First-principles data

| crystal | space group | functional | heat of formation [eV per atom] | measured |
|---|---|---|---|---|
| NdAlGe | I4_1md | rVV10 | -0.63 | - |
| orthoferrite SmFeO3 | Pnma | vdW-DF2 | -2.70 | formation enthalpy = -1355 kJ/mol (298.15 K, solid-state electrochemical cells and DSC) |